DFT results

ordered In0.6Al0.4P (Imm2) | DFT (PBE) | mean atomic volume 24.0 Å³ per atom
Ge5Si2C (P3m1) | DFT-LDA | mean atomic volume 18.9 Å³ per atom
CoNiSi4 (Pmmn) | DFT-LDA | mean atomic volume 12.3 Å³ per atom
Al6AsP2Sb3 (Pmm2) | DFT (PBEsol) | mean atomic volume 25.0 Å³ per atom
matlockite-type lanthanum oxychloride | SevenNet-l3i5+D3(BJ) (machine-learned potential) | mean atomic volume 19.2 Å³ per atom [experimental value: volume = 19.47 Å³/atom (293 K, diffraction)]
potassium aurate (KAuO2) (P2_1/c) | SevenNet-l3i5+D3(BJ) (machine-learned potential) | mean atomic volume 16.2 Å³ per atom [experimental value: KAuO2 (Pmmm): volume = 15.75 Å³/atom (diffraction)]
CrIr3Si4 (R3) | DFT (PBEsol) | mean atomic volume 13.1 Å³ per atom
YScIn2Al8N12 (Cm) | DFT (PBE) | mean atomic volume 12.2 Å³ per atom